Computed values

SiO2 (silica) [No. 182] (-2.4% uniaxial strain along [0001], other dimensions held) was studied in HSE06 hybrid DFT, where its calculated smallest direct gap equals 7.343 eV, its hole mass (harmonic mean over directions) equals 1.558 m_e, its energy relative to the unstrained cell equals 7.649 meV/atom and its uniaxial stress, positive in tension equals -6.040 GPa. Experiment gives unstrained SiO2 (P42/mnm) an optical gap of 8.75 eV (single crystal, 290 K, optical absorption threshold).